Computed values

Ge2Y2Te5 [P-3m1]; LDA; C13 20.33 GPa; C33 57.47 GPa; C44 17.48 GPa; Poisson's ratio (Hill) 0.249
TiVSi4 [F222]; PET-OMat-S (machine-learned potential); lowest optical phonon frequency at Γ (imaginary shown as negative) 190.3 cm-1
ordered InTe0.5Se0.5, sheet, +1% equibiaxial in-plane strain; LDA; ionization energy 5.43 eV
PbMgSeTe [P3m1], on the lattice of PbCdSeTe; PBEsol; mean nearest-neighbour distance 2.787 Å; mean distance between the magnesium site and the 4 closest atoms 2.680 Å
Mg4GaSb [R-3m]; LDA; computed energy band gap 0.00 eV
In2AlN3 [P3m1]; PBE; electron effective mass m* 0.07 m_0
BaSrMgReO6 [F-43m]; PBEsol; density of states N(E) averaged over approximately EF ± 0.2 eV 0.394 states/eV per atom; DOS spin polarization near EF 74.57 %; largest local magnetic moment (spin contribution) 0.722 μB
kalsilite (KAlSiO4) [P63], (0001)-plane biaxial strain: +2%; PBE; ΔE vs. the undeformed cell 4.006 meV per atom; average in-plane normal stress (+ tensile, − compressive) 2.028 GPa
TaV2MoCN3 [P3m1], -1.2% biaxial strain in the (0001) plane; MACE-MPA-0 (machine-learned potential); volume per atom 9.7 Å³ per atom
Cs2O6IBr [Cm], (001)-plane biaxial strain: -1%; PBEsol; longest O bond length in the first coordination shell 1.834 Å; out-of-plane strain normal to (001) 0.995 %
LaMnCrGe2 [I-4m2]; LDA (remark: not the ground state); density of states N(E) averaged over approximately EF ± 0.2 eV 1.200 states/eV per atom; DOS spin polarization near EF 7.18 %; largest local magnetic moment (spin contribution) 3.190 μB
Zr2NbN3 [I4/mmm], [001] axis strained uniaxially by +1.5%; SevenNet-0 (machine-learned potential); ΔE vs. the undeformed cell 3.120 meV per atom; tension-positive uniaxial stress 5.440 GPa
TiNbC2 [P4/mmm], (001)-plane biaxial strain: +3%; PBEsol; density of states N(E) averaged over approximately EF ± 0.2 eV 0.340 states/eV per atom; average vF 6.244 10⁵ m/s; ΔE vs. the undeformed cell 36.99 meV per atom; average in-plane normal stress (+ tensile, − compressive) 17.68 GPa
ZrSiC2 [P63mc]; PET-MAD-S 1.6 (machine-learned potential); C44 55.72 GPa
AuMnSb [F-43m]; r²SCAN (remark: not the ground state); volume per atom 22.1 Å³ per atom; vs expt.: volume = 21.58 Å³/atom (diffraction)
Mg3Ti2O7 [Cmc21], (001)-plane biaxial strain: +2.4%; PBEsol; unit-cell edge length a 18.15 Å; unit cell dimension b 5.247 Å; c 5.220 Å; ρ 3.750 g/cm^3; mean nearest-neighbour distance 1.949 Å; minimum first-shell distance around Ti 1.893 Å
SrMgI4 [R-3m]; HSE06@PBE; computed energy band gap 2.62 eV
Ti3W3Ru7 [R3m], (0001)-plane biaxial strain: +2.4%; PBEsol; density of states N(E) averaged over approximately EF ± 0.4 eV 1.224 states/eV per atom; ΔE vs. the undeformed cell 20.43 meV per atom; average in-plane normal stress (+ tensile, − compressive) 9.057 GPa
Cu2GaAlO4 [C2/m]; mBJ; computed lowest direct band-gap energy E_dir 1.710 eV
WMo2GeSi5 [Cm], -1.2% uniaxial strain along [010]; MACE-MPA-0 (machine-learned potential); ΔE vs. the undeformed cell 3.189 meV per atom; tension-positive uniaxial stress -6.180 GPa
NaLiTa2S6 [R32]; PBEsol0; computed energy band gap 1.04 eV
CdInTeSe [P4/mmm], +3% uniaxial strain along [110]; PBE+rVV10L; density of states N(E) averaged over approximately EF ± 0.2 eV 0.228 states/eV per atom; average vF 11.21 10⁵ m/s
Ni3Zn3Ge2 [Pm]; PBEsol; volume per atom 12.5 Å³ per atom
ordered In0.5Ga0.5Te, sheet; HSE06@PBE (remark: doubtful); ionization energy 5.71 eV